compound	symmetry	case	method	remark	formation energy [eV atom⁻¹]	experimental value
SiGe7N16	R-3	-	DFT (PBEsol)	-	0.0	-
monoclinic AlAs$_{5}$B$_{2}$Ga$_{2}$	Cm	ordered Cm structure with 50% unlike-atom pairs	MS1	doubtful: it includes the strain energy of another functional's geometry	-0.2	-
monoclinic Cd$_{5}$Pb$_{3}$S$_{7}$Te	Cm	-	SG4	-	-0.4	-
HfZr2SnTe8	P2/m	-	HSE06+D3(BJ)	-	-0.8	-
orthorhombic Ba$_{6}$HgIn$_{3}$Zn$_{2}$	Immm	-	r²SCAN+SOC	doubtful: it includes the strain energy of another functional's geometry	-0.4	-
tetragonal ordered ScIn$_{0.8}$Ga$_{0.2}$	P4/mmm	-	PET-OMAD-S (machine-learned potential)	-	-0.5	-
tetragonal Al$_{5}$CoCuPt	P4mm	-	DFT-LDA	doubtful: it includes the strain energy of another functional's geometry	-0.4	-
HfTaS3Se	Cm	-	HSE06+D3(BJ)	doubtful: it includes the strain energy of another functional's geometry	-1.4	-
anatase HfO$_{2}$	I4$_{1}$/amd	-	DFT (PBEsol)	-	-3.6	HfO2 (phase not stated): formation enthalpy -1113.7 kJ/mol, or -3.8476 eV/atom
rhombohedral Bi$_{2}$S$_{2}$Se	R$\bar{3}$m	-	r2SCAN meta-GGA	doubtful: it includes the strain energy of another functional's geometry	-0.4	-
Cl$_{3}$Pu	-	2D slab	PET-OMat-S (machine-learned potential)	-	-2.2	-
CsRbAgBi	P21/m	-	optB88-vdW	-	-0.5	-
cubic CuV$_{7}$	Im$\bar{3}$m	-	PET-OMAD-S (machine-learned potential)	-	0.1	-
orthorhombic AgAu$_{4}$In	Cmmm	-	SG4	-	-0.1	-
HfAgSi2	P4/nmm	-	SevenNet-l3i5 (machine-learned potential)	-	-0.3	-
rhombohedral Be$_{4}$P$_{3}$Rb	R$\bar{3}$m	-	HSE06 hybrid DFT	doubtful: it includes the strain energy of another functional's geometry	-0.4	-
rhombohedral ordered AlSb$_{0.8}$As$_{0.2}$	R$\bar{3}$m	-	rVV10	doubtful: it includes the strain energy of another functional's geometry	0.1	-
trigonal AuBiCo$_{6}$In$_{4}$	P3m1	-	r2SCAN meta-GGA	-	0.2	-
VGa2	P6222	-	DFT-LDA	doubtful: it includes the strain energy of another functional's geometry	0.0	-
tetragonal IrMo$_{4}$	I4/m	-	DFT-LDA	doubtful: it includes the strain energy of another functional's geometry	0.1	-
tetragonal AlCuHf$_{4}$	P4/mmm	-	DFT (PBEsol)	-	-0.2	-
rhombohedral SSb$_{2}$Se$_{2}$	R3m	-	DFT-LDA	doubtful: it includes the strain energy of another functional's geometry	-0.3	-
Ag2Al2S3Te	C2	-	DFT-LDA	doubtful: it includes the strain energy of another functional's geometry	-0.7	-
γ''-NbNi3	I4/mmm	-	SevenNet-l3i5 (machine-learned potential)	-	-0.3	NbNi3 (Pmmn): formation enthalpy -127.2 kJ/mol (powder, calorimetry)